Simulation summary

SnI2O6F2 in P21, sheet, 2 layers
functional: HSE06+D3
computed E_gap: 4.80 eV
measured: bulk SnI2O6F2 (P21): band gap 4.08 eV

MgZrN2 in I41/amd, (101) surface, 12.0 Å film
functional: r2SCAN+SOC
E_vac − E_CBM: 2.77 eV

Ti₆Sn₂O in Fm-3m, cubic, (111) slab, 14.3 Å thin film
functional: DFT-LDA
electronic density of states near the Fermi level (within about 0.2 eV): 1.289 states/eV per atom

Zr₄C₃O in Cmmm, orthorhombic
functional: SevenNet-0 (machine-learned potential)
formation enthalpy: -1.37 eV atom⁻¹